Formula & Symmetry & Case & lab value & Method & Remark & Result \\
\hline
Zr$_2$Ir & I4/mcm, no. 140 & elements: metals & - & PBEsol & - & minimum site-exchange energy of two unlike atoms 2.49 eV \\
Bi$_2$Se$_3$ & C2/m, no. 12 & - & Bi2Se3 (layered, ambient-pressure phase, R-3m): band gap = 0.16 eV (optical) & HSE06 & - & computed smallest direct gap 0.88 eV \\
Y3Pt5Cu2 & P4/mbm & (201) surface & - & r2SCAN & - & surface formation energy 1.51 J/m^2 \\
ZnMnTi2O6 & R3 & - & - & HSE06 & - & magnetization M 0.00 μ_B/atom \\
antiperovskite Sr$_3$SnO & - & - & - & HSEsol & - & magnetization M 0.00 μ_B/atom \\
Ca$_2$Mg(PO$_4$)$_2$ & P2$_1$/c, no. 14 & - & - & r2SCAN & - & average volume per atom 12.2 Å³/atom \\
TiV2C2 & Immm & along: 0 1 0 & - & r2SCAN & - & theoretical tensile strength 32.1 GPa; tensile strain at maximum stress 10 % \\
AgCuS (110) surface & Pnma, no. 62 & - & - & r2SCAN & - & surface formation energy 0.31 J/m^2 \\
ZrTiPd (010) surface & Amm2, no. 38 & - & - & r2SCAN & - & electron work function 3.87 eV \\
InAsS$_4$ (101) surface & I$\bar{4}$, no. 82 & - & - & r2SCAN & may be polar & surface formation energy 0.34 J/m^2 \\
K$_2$FeF$_5$ & C2/m, no. 12 & - & K2FeF5 (orthorhombic, Pn2_1a, Pna21): density = 3.16 g/cm³ (measured density) & r2SCAN+U & - & theoretical density 3.19 g/cm³; E$_{hull}$ (compound itself excluded from the hull) -19 meV/atom \\
pyrochlore Gd$_2$Hf$_2$O$_7$ & - & - & - & HSE06 & - & computed smallest direct gap 5.05 eV; theoretical density 8.89 g/cm³; E$_{hull}$ (compound itself excluded from the hull) 1 meV/atom \\